HISS predicts that a neutral vacant Te site in PtZrSe$_{2}$Te$_{2}$ [P-3m1] (supercell size: 24 atoms) has a density of states N(E) averaged over approximately E$_{F}$ ± 0.4 eV of 0.252 states/eV per atom.
r²SCAN gives ordered Hf$_{0.5}$Ti$_{0.5}$Si$_{0.5}$Ge$_{0.5}$ [P2$_{1}$/m] a min. internuclear distance of 2.400 angstrom.
HSE06 predicts that a Co-for-Pd substitution in PdV$_{2}$ [Fd-3m] (sublattice concentration 1/8) has a density of states N(E) averaged over approximately E$_{F}$ ± 0.4 eV of 0.598 states/eV per atom, a spin polarisation of the electronic states near the Fermi level of 0.71 % and a largest single-site spin moment (m$_{max}$) of 2.288 μ_B.
HISS gives AlCu$_{2}$Eu [C2/m] a cell volume per atom of 21.1 Å³ per atom.
PET-OMat-S (machine-learned potential) gives the (001) surface of NbCo [Pnma] (7.5 Å film) a surface energy of 2.17 J m-2.
PBEsol+DMFT gives MnLiKCl$_{6}$ [P312] a max. long-lived d moment (PM state) of 3.226 μ_B and a maximum instantaneous local moment of a d shell of 3.436 μ_B.
B1WC predicts that a neutral At-on-Sr antisite defect in Sr$_{2}$PAt [R-3m] (supercell size: 28 atoms) (remark: doubtful) has a calculated maximum bandgap in the neighbourhood of the Fermi energy of 0.906 eV and a calculated energy separation between the highest filled and lowest empty states of 0.906 eV.
PBEsol gives MnSrBa$_{2}$S$_{4}$O$_{2}$ [I4/mmm] a calculated band gap of 0.00 eV.
PBEsol predicts that the (100) surface of CoPt3 [I4/mmm] (7.6 Å film) has a density of states N(E) averaged over approximately E$_{F}$ ± 0.2 eV of 1.524 states/eV per atom, a spin polarisation of the electronic states near the Fermi level of -40.60 % and a largest single-site spin moment (m$_{max}$) of 2.055 μ_B.
HSE06 gives the (100) φ-In$_{2}$Ag surface [I4/mcm] (slab thickness = 13.6 Å) a calculated band gap of 0.00 eV. Experimentally, bulk In2Ag (C16, I4/mcm) has a band gap of 0 eV (a metal, no gap).
PBEsol gives ordered Cd$_{0.5}$Zn$_{0.5}$Te [I-42d] a calculated band gap of 0.89 eV.
MACE-MPA-0 (machine-learned potential) predicts that the (11-20) ordered Ga$_{0.6}$Al$_{0.4}$P$_{0.6}$Sb$_{0.4}$ surface [R3m] (slab thickness = 6.1 Å) has a surface energy of 0.52 J m-2.
PBEsol gives TiHfCdO$_{5}$ [Cmc2$_{1}$] a photon energy at which the absorption coefficient reaches 10 μm⁻¹ of 3.334 eV, a reflectance R at λ = 589 nm of 16.82 %, a 589 nm refractive index of 2.390, a 589 nm extinction coefficient of 0.000, a 193 nm refractive index of 2.195 and a 193 nm extinction coefficient of 1.370.
PBEsol predicts that the (100) surface of Cu2MnSiS4 [I-42m] (13.2 Å film) has a largest single-site spin moment (m$_{max}$) of 3.978 μ_B.
HSE06 gives Gd2CuO4 [I4/mmm] a largest single-site spin moment (m$_{max}$) of 6.853 μ_B.
r²SCAN predicts that Mo$_{4}$TaTi [Cmmm] has a heat of formation of -0.18 eV per atom.
MS-PBEl gives Fe3Ge [Pm-3m] a density of states N(E) averaged over approximately E$_{F}$ ± 0.4 eV of 0.631 states/eV per atom, a spin polarisation of the electronic states near the Fermi level of -22.60 % and a largest single-site spin moment (m$_{max}$) of 2.237 μ_B. In experiments on it, the ordered moment is 2.2 μB (for Fe, magnetization and Mossbauer spectroscopy).
EV93 gives Pt$_{3}$CoW$_{2}$Ti$_{2}$Si$_{8}$ [C2/m] a density of states N(E) averaged over approximately E$_{F}$ ± 0.4 eV of 0.458 states/eV per atom.
HSE06 predicts that the (110) Cd$_{2}$SPo surface [I-42d] (slab thickness = 8.9 Å) has an IP of 5.78 eV.
r²SCAN+rVV10 gives a neutral vacant Ti site in G-phase Al$_{16}$Ni$_{7}$Ti$_{6}$ (supercell size: 29 atoms) a density of states N(E) averaged over approximately E$_{F}$ ± 0.4 eV of 0.459 states/eV per atom.
HSE06 gives W$_{4}$Mo$_{4}$Nb$_{2}$Ta [C2/m] (remark: doubtful: it includes the strain energy of another functional's geometry) a heat of formation of -0.10 eV per atom.
HSE06 gives the (11-20) MnYCsBr$_{6}$ surface [P312] (slab thickness = 3.5 Å) a calculated band gap of 4.42 eV.
BLYP+D3(BJ) predicts that CaAs$_{2}$ [P2$_{1}$/m] (remark: doubtful: it includes the strain energy of another functional's geometry) has a heat of formation of -0.92 eV per atom.
GW (G0W0@r²SCAN) predicts that vacancy-ordered double perovskite PtRb$_{2}$Cl$_{6}$ has a calculated maximum bandgap in the neighbourhood of the Fermi energy of 4.399 eV and a calculated energy separation between the highest filled and lowest empty states of 4.399 eV.
r²SCAN gives a neutral vacant C site in AuTi$_{4}$C$_{2}$As [P-6m2] (vs. pure elements, 32 atoms/cell) an energy of formation of 2.89 eV.
v2-sregTM predicts that the (100) Ga$_{2}$Zr$_{2}$Hf surface [P4/mbm] (slab thickness = 3.6 Å) has a work function Φ of 3.88 eV.
OFR2 gives a neutral Cu-on-Mn antisite defect in MnCu$_{3}$LiS$_{4}$ [P-43m] (vs. pure elements, 36 atoms/cell) (remark: doubtful: it includes the strain energy of another functional's geometry) an energy of formation of 1.68 eV.
r²SCAN+D3(BJ) gives a P-for-O substitution (site 3 of 3) in Ta$_{4}$CaO$_{11}$ [P6$_{3}$22] (sublattice concentration 1/22) a calculated maximum bandgap in the neighbourhood of the Fermi energy of 1.347 eV and a calculated energy separation between the highest filled and lowest empty states of 1.347 eV. As measured, undoped Ta4CaO11 (P6322) has a band gap of 4.4 eV (powder).
HSE06 gives an In-for-Pb substitution in rhombohedral PbCs$_{4}$Br$_{6}$ (sublattice concentration 1/4) a calculated maximum bandgap in the neighbourhood of the Fermi energy of 2.028 eV, a calculated energy separation between the highest filled and lowest empty states of 0.981 eV, a total spin magnetic moment of the cell of 1 μ_B and a largest single-site spin moment (m$_{max}$) of 0.396 μ_B. As measured, undoped PbCs4Br6 (R-3c) has an optical gap of 3.6 eV (powder, 295 K, diffuse reflectance).
mBEEF predicts that SrRhGa3 [I4mm] has a calculated band gap of 0.00 eV.
r²SCAN gives a Co-for-Al substitution (site 1 of 3) in Al$_{2}$ScN$_{3}$ [P-6m2] (sublattice concentration 1/12) a total spin magnetic moment of the cell of 2 μ_B and a largest single-site spin moment (m$_{max}$) of 1.666 μ_B.
vdW-DF-cx gives a K-for-Ba substitution (site 1 of 2) in LaBa$_{3}$Te$_{4}$ [Cmmm] (sublattice concentration 1/12) a density of states N(E) averaged over approximately E$_{F}$ ± 0.4 eV of 0.433 states/eV per atom.